First-principles data

* Zn2AsBr(11-20) surface (space group R3m), 8.1 Å thick film: DFT-HSE06 E_vac − E_VBM 5.70 eV
* ordered Hf0.25Ti0.75O2 (space group I-42m): DFT-PBEsol (remark: doubtful: the cell and its end members may not have kept one structure) E_mix (ref. HfO2 and TiO2, both P42/nmc) -9.873 meV per atom
* fluorite CeO2, gadolinium replacing cerium, 1 in every 8 substituted: DFT-PBE total magnetization of the cell 5.998 Bohr magnetons, largest on-site spin moment 6.678 Bohr magnetons
* Heusler VMn2Al (space group Fm-3m): DFT-PBEsol (remark: doubtful) lattice parameter along the a axis 5.741 Å, mass density 6.592 g cm⁻³, mean nearest-neighbor separation 2.486 Å, closest atom–atom distance 2.486 Å; vs measured: a = 5.875 Å (L21)
* GeCrTe3 (space group R-3), sheet, 1 layer: PBE+D3(BJ) E_f -0.07 eV per atom
* PbGeBr2I2 (space group P2/m), two-dimensional (2D) nanosheet, 1-layer: DFT (LDA) calculated band gap 2.09 eV
* HfZr2Ti2N5 (space group I4/mmm), (110) surface, 6.7 Å film: DFT-PBE DOS within ~0.2 eV of E_F 0.397 states/eV per atom
* Ga2AlP2As (space group Cm), (010) surface, 3.9 Å film: revPBE+D3(BJ) (remark: doubtful: it includes the strain energy of another functional's geometry) surface formation energy 0.99 J m-2
* PtPdSi2 (space group P21/m), germanium replacing silicon (site 1 of 2), x_Ge = 12.5%: rSCAN DOS within ~0.4 eV of E_F 0.245 states/eV per atom
* Hg2ZnTe3 (space group Imm2): PET-OMat-S (machine-learned potential) cell volume per atom 34.3 A^3/atom
* rutile-type SiO2(001) surface, 4.0 Å thick film: HSE06@PBE E_vac − E_CBM 4.37 eV; vs measured: SiO2 (amorphous): electron affinity 0.9 eV (300 K, approximate)
* MgP2SnS6, sheet: DFT-PBEsol E_vac − E_CBM 3.85 eV
* CaBrCl(110) surface (space group P2/m), 3.5 Å thick film: DFT-PBEsol E_vac − E_CBM 2.29 eV
* MnP-type NiSi (space group Pnma), (100) surface, 10.2 Å film: PBE+D2 work function φ 4.82 eV; vs measured: NiSi (Pnma): work function 4.84 eV
* alpha-SnO: r2SCAN+rVV10 lattice parameter along the a axis 3.800 Å, cell length c 4.753 Å, mass density 6.521 g cm⁻³, mean nearest-neighbor separation 2.221 Å, mean spacing of neighbouring layers 4.753 Å; vs measured: a = 3.77 Å (tetragonal), density 6.45 g/cm³ (tP4)
* FeRu (space group P4/mmm): DFT-PBEsol mass density 11.13 g cm⁻³, mean nearest-neighbor separation 2.539 Å, mean Ru–neighbor distance (12 nearest neighbors) 2.549 Å, mean Fe–neighbor distance (12 nearest neighbors) 2.549 Å
* Pd(111) surface (space group Fm-3m), 11.2 Å thick film: RPBE DOS within ~0.2 eV of E_F 2.206 states/eV per atom
* B2 RuAl, silicon replacing aluminum, 1 in every 16 substituted: DFT-r2SCAN DOS within ~0.4 eV of E_F 0.698 states/eV per atom
* Ti4C3N (space group R-3m): DFT-PBEsol cell volume per atom 9.7 A^3/atom
* SnCdTe2 (space group R-3m): DFT-PBE DOS within ~0.2 eV of E_F 0.273 states/eV per atom, Fermi-surface average of v_F 6.822 10⁵ m/s
* NbW2CrP2(110) surface (space group P4mm), 9.0 Å thick film: DFT-r2SCAN (remark: doubtful) DOS within ~0.2 eV of E_F 0.591 states/eV per atom
* CrVP2 (space group Imm2), (010) surface, 4.7 Å film: CHGNet 0.3.0 (machine-learned potential) surface formation energy 1.73 J m-2
* Ag4Al(10-11) surface (space group R-3m), 5.0 Å thick film: DFT-r2SCAN work function φ 4.31 eV
* BeSnAs2 (space group R3m), Al substituting for Sn, 1 in 7: mBJ calculated largest gap near E_F 0.631 eV, calculated HOMO-LUMO gap 0.000 eV
* CoNiB2(100) surface (space group Pmn21), 8.9 Å thick film: DFT (LDA) calculated band gap 0.00 eV
* V2CSi(11-20) surface (space group R-3m), 5.7 Å thick film: DFT-PBEsol work function φ 3.94 eV
* TaWN2 (space group Cm): DFT-PBEsol closest atom–atom distance 1.933 Å
* L12-ordered Fe3Pt: EAM (force field) cell volume per atom 11.9 A^3/atom; vs measured: volume 12.97 Å³/atom (diffraction)
* SrCaRu2O6 (space group I-42m): DFT (LDA) (remark: doubtful: it includes the strain energy of another functional's geometry) E_f -2.35 eV per atom
* CeCu2Ge2 (space group I4/mmm), Bi substituting for Ge, 10% Bi: DFT-PBEsol DOS within ~0.4 eV of E_F 1.173 states/eV per atom, spin polarisation in the vicinity of the Fermi level 55.64 %, total magnetization of the cell 3.227 Bohr magnetons, largest on-site spin moment 0.596 Bohr magnetons
* TiW(010) surface (space group Cmmm), 11.3 Å thick film: WC work function φ 4.71 eV
* CdZn2SSe2(010) surface (space group Cm), 8.1 Å thick film: DFT (LDA) E_vac − E_CBM 4.41 eV